[hybrid DFT (HSE06)] NiAl₄Ge (space group P4/mmm, No. 123): lowest Γ-point phonon frequency excluding acoustic modes (imaginary reported as negative) = 124.9 cm-1
[MACE-MPA-0 (machine-learned potential)] Ta₂NbMn₃Co₃Ga₃ (space group Imm2, No. 44): formation energy from the elements = -0.26 eV atom⁻¹
[BEEF-vdW] CaIn2Se4 (space group I422): volume = 29.3 Å³/atom
[DFT (LDA)] ordered Mg₀.₈Cd₀.₂Te (space group I-4m2, No. 119): calculated energy gap = 1.91 eV
[SOGGA11-X] Pb₅GeSe₆ (space group C2/m, No. 12): calculated energy gap = 2.20 eV
[DFT (r2SCAN)] half-Heusler ZrIrSb, -2.4% equibiaxial strain in (001): strain energy = 21.83 meV atom⁻¹, mean in-plane normal stress in the tension-positive convention = -7.015 GPa
[r²SCAN+D4] BaSiP₂O₈ (space group C2/m, No. 12), at 3 GPa: volume = 11.9 Å³/atom
[optB86b-vdW] Mg₅InSi (space group P4/mmm, No. 123): calculated energy gap = 0.00 eV
[DFT (LDA)] Ni2Ga2Sn (space group P-3m1), -1.5% biaxial strain in the (0001) plane (remark: doubtful): strain energy = 5.101 meV atom⁻¹
[SG4] Y₁₀PN (space group P2/m, No. 10), +3% equibiaxial strain in (001): volume = 29.1 Å³/atom
[WC] CsSbCl₆ (space group R-3, No. 148), +1.2% equibiaxial strain in (0001): strain energy = -0.442 meV atom⁻¹, mean in-plane normal stress in the tension-positive convention = 0.094 GPa
[PBEsol+D3] Al₂Te₃ (space group Cc, No. 9), at 1 GPa: calculated lowest direct band-gap energy E_dir = 1.484 eV; vs measured: Al2Te3 (wurtzite, P63mc) at ambient pressure: optical gap 2.2 eV (300 K)
[r²SCAN+D3(BJ)] Ca2CdAs2 (space group Cmc21): average electronic part of the relative permittivity = 9.181, isotropically averaged refractive index n(λ → ∞) = 3.030
[DFT (r2SCAN)] NbMo (space group Cmmm, No. 65): bulk modulus = 225 GPa
[DFT (PBEsol)] Au₄Ni₃ (space group I4/mmm, No. 139): formation energy from the elements = 0.07 eV atom⁻¹
[r²SCAN+rVV10] AlNbO₄ (space group I4₁md, No. 109): electron band mass = 1.99 m_e
[DFT (PBEsol)] ordered Mg₀.₅Hg₀.₅Te (space group P-4m2, No. 115), +1% biaxial strain in (001), no Poisson relaxation: calculated lowest direct band-gap energy E_dir = 0.544 eV
[DFT (PBEsol)] Hf₂TiRu₃Al₆ (space group Imm2, No. 44): VRH shear modulus G = 43.35 GPa, Hill-averaged Young's modulus = 119.6 GPa, highest Γ-point phonon frequency of the simulation cell = 378.4 cm-1, energy relative to the composition-weighted average of TiRuAl₂ and HfRuAl₂ in their F-43m forms = -1.149 meV atom⁻¹, Hill-averaged Poisson ratio = 0.380, v_L (polycrystal) = 5.286 km s⁻¹
[DFT (LDA)] ScGe₂NbO₆ (space group Amm2, No. 38): hole effective mass (harmonic mean over directions) = 0.770 m_e
[DFT (PBEsol)] Ni8Al3B (space group P422): bulk modulus = 167 GPa
[r²SCAN-L] beta-cristobalite AlPO₄: volume = 17.5 Å³/atom; vs measured: AlPO4 (P3121): volume 12.86 Å³/atom (diffraction)
[mBEEF] Cr₄N (space group Cmmm, No. 65), at 2.5 GPa: volume = 10.1 Å³/atom
[HISS] Na₂GeCl₄ (space group Cmmm, No. 65): calculated energy gap = 4.41 eV
[MS-PBEl] K₂AlGaSe₄ (space group I-4, No. 82): hole effective mass (harmonic mean over directions) = 0.824 m_e, energy relative to the composition-weighted average of KGaSe₂ and KAlSe₂ in their I-42d forms = 1.158 meV atom⁻¹
[HSE06+BSE] CsHTe (space group P21/m): E_B of the lowest-lying direct exciton = 1.233 eV
[DFT (PBEsol)] ZrAgIn2 (space group P4/mmm): lowest Γ-point phonon frequency excluding acoustic modes (imaginary reported as negative) = 89.28 cm-1
[DFT (r2SCAN)] Ag₂SnCl₆ (space group R-3, No. 148) (remark: doubtful: two programs disagree under PBEsol): volume = 25.9 Å³/atom
[HSE12s] Mg₂Er (space group Fd-3m, No. 227): calculated energy gap = 0.00 eV
[DFT (PBEsol)] KAsTe2 (space group R3m): volume = 31.4 Å³/atom
[DFT (PBEsol)] BaLa₂SnO₆ (space group R3, No. 146), lattice fixed to that of SrLa₂SnO₆: lowest Γ-point phonon frequency excluding acoustic modes (imaginary reported as negative) = 99.37 cm-1
[HSE12] Cu₃In (space group I4/mmm, No. 139): calculated energy gap = 0.00 eV
[SevenNet-l3i5+D3(BJ) (machine-learned potential)] GaIn₄P₂As₃ (space group Imm2, No. 44), +1% equibiaxial strain in (001): lowest Γ-point phonon frequency excluding acoustic modes (imaginary reported as negative) = 45.43 cm-1